Al3P5N8 (Pmm2) by rev-vdW-DF2 → density of states N(E) averaged over approximately E_F ± 0.4 eV 0.262 states/eV per atom
TiO₂ (P4₂/nmc), at 6 GPa by GFN1-xTB (tight binding) → H − H_fluorite -274.6 meV/atom
AlBP₂ (P6̄m2) by rev-vdW-DF2 → average volume per atom 21.0 Å³/atom
zincblende ZnS (F4̄3m), ε_biax = -1% in the (001) plane by DFT (r2SCAN) → calculated energy gap 2.75 eV; vs experiment: unstrained ZnS (β, zincblende, F-43m): band gap = 3.84 eV
YSc₂Al₃N₆ (C2/m) by DFT (PBEsol) → lattice constant a 5.285 Å, unit-cell edge length b 9.431 Å, unit-cell edge length c 5.261 Å, volumetric mass density 4.551 g cm⁻³, ⟨d_NN⟩ 2.049 Å, lattice angle β of the conventional cell 106.9 deg
MoAg (R3̄m) by DFT (PBE) (remark: doubtful: it includes the strain energy of another functional's geometry) → heat of formation 0.53 eV/atom
NbNO (I4₁md) by rSCAN (remark: doubtful: it includes the strain energy of another functional's geometry) → heat of formation -1.97 eV/atom
K₂BiNbO₆ (Fm3̄m) by DFT (PBE) → average volume per atom 14.0 Å³/atom
Ga5As4Sb (R3m), -2.4% uniaxial strain along [0001] by GFN1-xTB (tight binding) → average volume per atom 24.8 Å³/atom
Ti₂VCN₂ (Imm2) by DFT (PBEsol) → average volume per atom 9.2 Å³/atom
NbW₂C₂N (P3m1) by WC → density of states N(E) averaged over approximately E_F ± 0.2 eV 0.210 states/eV per atom
Tl₃GeF₇ (P4/mbm), +1.6% equibiaxial strain in (001), other strain components zero by PET-MAD-S 1.6 (machine-learned potential) → total energy per atom referenced to zero strain 1.801 meV/atom, mean in-plane stress σ_∥ (positive = tensile) 1.013 GPa
Ba₂SnAs₂ (Cmc2₁) by DFT (PBEsol) (remark: doubtful: the gap is so narrow that the bands may be crossed or inverted) → calculated lowest direct band-gap energy E_dir 0.527 eV
Ir₂PtCoSi₄ (Pm) by vdW-DF-C09 → heat of formation -0.64 eV/atom
cubic BaTiO₃, relaxed from Pmmm by DFT (r2SCAN) → calculated energy gap 2.17 eV; vs experiment: band gap = 3.41 eV (thermal gap from high-temperature equilibrium conductivity (above 600 C), conductivity minimum vs PO2)
ScLuO₃ (P2₁/m) by DFT (PBEsol) → compression modulus 149 GPa
AsS (Fm3̄m) by DFT (PBE) → c11 117.5 GPa, c12 53.78 GPa, c44 -3.38 GPa
ordered Bi₂Se₁.₅Te₁.₅ (Cm) by PBE+D3(BJ) → average volume per atom 30.1 Å³/atom
δ-MoN (P63mc) by DFT (PBE) → average volume per atom 10.1 Å³/atom; vs experiment: volume = 10.01 Å³/atom (diffraction)
Ag₂Cr₃TaO₈ (P6₃mc) by PBE+U → highest spin magnetic moment among all atomic sites 3.000 μ_B
ordered GaSb₀.₂₅As₀.₇₅ (P4̄3m), uniaxial [110] strain of +3% by SCAN (remark: doubtful: the gap is so narrow that the bands may be crossed or inverted) → calculated energy gap 0.07 eV; vs experiment: GaSb0.25As0.75 (alloy, F-43m): band gap = 1.08 eV (film, 300 K, photoemission)
γ-InSe (R3m), at 3 GPa by vdW-DF2 → average volume per atom 30.9 Å³/atom
Be₂Ge (Fm3̄m), ε_biax = +1.5% in the (110) plane by DFT (PBEsol) (remark: without LO-TO splitting) → ω_max(Γ) 381 cm-1
ScInGa₂O₆ (R3), ε_biax = -1.5% in the (0001) plane by SevenNet-0+D3(BJ) (machine-learned potential) → total energy per atom referenced to zero strain 5.314 meV/atom, mean in-plane stress σ_∥ (positive = tensile) -5.178 GPa